Formula, Symmetry, Case, Method, Remark, Result, lab value
LuNi2Ru6Sc3, "R3m, rhombohedral", -, r2SCAN, -, average DOS within approximately ±0.4 eV of the Fermi level 0.782 states/eV per atom, -
yttrium ruthenate pyrochlore, -, "(001) biaxial strain, ε = -3%", optPBE-vdW, -, average DOS within approximately ±0.4 eV of the Fermi level 0.718 states/eV per atom; degree of spin polarisation around EF -12.96 %; highest spin moment of any atom 0.316 μB, "unstrained Y2Ru2O7 (cubic pyrochlore, Fd-3m): ordered moment = 1.36 μB (for Ru, neutron powder diffraction)"
Cr2HfMo3N6, "P3m1, trigonal", -, r2SCAN, -, average DOS within approximately ±0.4 eV of the Fermi level 0.555 states/eV per atom, -
NiPdPtSi3, "Pm, monoclinic", -, r2SCAN+rVV10, -, average DOS within approximately ±0.4 eV of the Fermi level 0.253 states/eV per atom, -
FeN2Sr, "Cmce, orthorhombic", -, LDA, -, average DOS within approximately ±0.4 eV of the Fermi level 0.634 states/eV per atom, -
Sc2ZrNiCu2Ga3, Ima2, -, r2SCAN, -, average DOS within approximately ±0.4 eV of the Fermi level 0.452 states/eV per atom; total energy with respect to the Amm2-ordered phase -2.217 meV/atom, -
V2Ti2S5Se3, Pm, -, r2SCAN+D3(BJ), -, average DOS within approximately ±0.4 eV of the Fermi level 0.384 states/eV per atom; degree of spin polarisation around EF 64.27 %; highest spin moment of any atom 1.236 μB, -
Pd2SbSc, "P63/mmc, hexagonal", -, PBEsol, -, average DOS within approximately ±0.4 eV of the Fermi level 0.555 states/eV per atom; energy per atom referenced to the Fm-3m structure 20.81 meV/atom, -
Fe3Ir2Ni6Pd, "Pmm2, orthorhombic", "(001) biaxial strain, ε = -1.2%", r2SCAN, -, average DOS within approximately ±0.4 eV of the Fermi level 0.690 states/eV per atom; degree of spin polarisation around EF -28.37 %; highest spin moment of any atom 3.202 μB, -
Ti3GaN2, P63/mmc, at 10 GPa, BLYP, -, average DOS within approximately ±0.4 eV of the Fermi level 0.482 states/eV per atom, -
Pd2Ni, I4/mmm, spins ferromagnetic, HSE06, "doubtful: the run may have ended in a false, metastable or unconverged electronic or spin state", average DOS within approximately ±0.4 eV of the Fermi level 0.312 states/eV per atom; degree of spin polarisation around EF -34.88 %; highest spin moment of any atom 1.322 μB, -
HfVCo2B6, C2/m, -, r2SCAN, -, average DOS within approximately ±0.4 eV of the Fermi level 0.283 states/eV per atom, -
Al3IrTa2, "P63/mmc, hexagonal", under an applied pressure of 16 GPa, WC, -, average DOS within approximately ±0.4 eV of the Fermi level 0.490 states/eV per atom, -
bismuth iridate, "Fd-3m, cubic", "(111) biaxial strain, ε = -0.75%", PBEsol, -, average DOS within approximately ±0.4 eV of the Fermi level 0.336 states/eV per atom; strain energy 1.620 meV/atom; average of the two in-plane principal stresses (tension taken as positive) -2.615 GPa, -
C6Mo2Si3W, "P3m1, trigonal", -, PBEsol, -, average DOS within approximately ±0.4 eV of the Fermi level 0.402 states/eV per atom, -
Si8C2SnGe5, Fmm2, +2.25% shear strain between [100] and [010], HSE06, -, average DOS within approximately ±0.4 eV of the Fermi level 0.046 states/eV per atom, -
Y4Si5Ge3, C2, -, r2SCAN, -, average DOS within approximately ±0.4 eV of the Fermi level 0.348 states/eV per atom, -
ordered NbSe0.5S0.5, "Cm, monoclinic", "+2% equibiaxial strain in (001), other strain components zero", r2SCAN, -, average DOS within approximately ±0.4 eV of the Fermi level 0.649 states/eV per atom; strain energy 15.33 meV/atom; average of the two in-plane principal stresses (tension taken as positive) 7.323 GPa, -
manganese aluminum, "Imma, orthorhombic", ferromagnetic, HSE06, -, average DOS within approximately ±0.4 eV of the Fermi level 0.305 states/eV per atom; degree of spin polarisation around EF -29.42 %; highest spin moment of any atom 3.404 μB, "MnAl (τ, P4/mmm): ordered moment = 1.94 μB (for Mn)"
AlGa4Ir, "I4/mcm, tetragonal", "-3.6% equibiaxial strain in (001), other strain components zero", LDA, doubtful: the result may owe much to the strain of another method's geometry, average DOS within approximately ±0.4 eV of the Fermi level 0.360 states/eV per atom, -
BaFeP2Pt, "F222, orthorhombic", uniaxial strain ∥ [110]: -1.5%, HSE06, -, average DOS within approximately ±0.4 eV of the Fermi level 0.351 states/eV per atom; highest spin moment of any atom 3.192 μB; strain energy 0.973 meV/atom; axial stress under uniaxial loading (tensile positive) -1.034 GPa, -
RuSi2, "Pnnm, orthorhombic", keeping the CoSi2 lattice, rSCAN, -, average DOS within approximately ±0.4 eV of the Fermi level 0.507 states/eV per atom, -
CCr2PtW, "P4/mmm, tetragonal", keeping the WCr2PtN lattice, LDA, -, average DOS within approximately ±0.4 eV of the Fermi level 1.054 states/eV per atom; highest spin moment of any atom 0.482 μB, -
Gd4PSnTe2, "Cmmm, orthorhombic", P2/m atomic arrangement with 62% mixed pairs, HSE06, -, average DOS within approximately ±0.4 eV of the Fermi level 0.306 states/eV per atom; degree of spin polarisation around EF 16.03 %; highest spin moment of any atom 7.113 μB, -
Bi2Ge3Se3Te3, "R3m, rhombohedral", -, SCAN, -, average DOS within approximately ±0.4 eV of the Fermi level 0.211 states/eV per atom, -
Ta6W5Nb, Immm, -, PBEsol, -, "average DOS within approximately ±0.4 eV of the Fermi level 0.848 states/eV per atom; Hill-averaged shear modulus GH 70.64 GPa; polycrystalline Young's modulus (Hill) 193.6 GPa; Hill-averaged Poisson ratio 0.370; longitudinal wave velocity of the polycrystalline aggregate 4.439 km s⁻¹; speed of sound (shear waves, polycrystal) 2.014 km s⁻¹", -
Al11Ti5, "P4mm, tetragonal", uniaxial strain ∥ [110]: +2.4%, SCAN, -, average DOS within approximately ±0.4 eV of the Fermi level 0.447 states/eV per atom, -
Fe3Pd8, "C2/m, monoclinic", -, r2SCAN, -, average DOS within approximately ±0.4 eV of the Fermi level 0.632 states/eV per atom; degree of spin polarisation around EF -43.96 %; Hill-averaged shear modulus GH 61.33 GPa; polycrystalline Young's modulus (Hill) 165.5 GPa; highest spin moment of any atom 3.548 μB; Hill-averaged Poisson ratio 0.349, -
CrWNi10, Cm, -, PBEsol, -, average DOS within approximately ±0.4 eV of the Fermi level 1.448 states/eV per atom; degree of spin polarisation around EF -6.19 %; highest spin moment of any atom 0.687 μB, -
TaCu6Al5, Cmmm, +2.4% biaxial strain in the (001) plane, LDA (VWN), -, average DOS within approximately ±0.4 eV of the Fermi level 0.410 states/eV per atom, -
Cu4ScYZr6, "Pmm2, orthorhombic", -, r2SCAN, -, average DOS within approximately ±0.4 eV of the Fermi level 0.893 states/eV per atom; total energy with respect to the I4mm-ordered phase -0.528 meV/atom, -
FeNi2Pt3, "P1, triclinic", "chemically ordered, P1", r2SCAN+rVV10, -, average DOS within approximately ±0.4 eV of the Fermi level 0.760 states/eV per atom; degree of spin polarisation around EF -55.10 %; highest spin moment of any atom 3.397 μB, -